| formula | space group | system | measured | functional | cell volume per atom [Å³ per atom] |
|---|---|---|---|---|---|
| FeLu<sub>4</sub>Zn<sub>3</sub> | P4/mmm | - | - | MS1 | 20 |
| C<sub>5</sub>FeO<sub>5</sub> | C2/c | (100) in-plane biaxial strain of -1.2% | unstrained C5FeO5 (C2/c): volume = 16.01 Å³/atom (diffraction) | r²SCAN+D3(BJ) | 15 |
| Au12In3Sn | P4/mmm | - | - | HSEsol | 18 |
| TbTe | Fm-3m | -2% biaxial strain in the (110) plane | unstrained TbTe (Fm-3m): volume = 28.89 Å³/atom (diffraction) | MACE-MPA-0 (machine-learned potential) | 29 |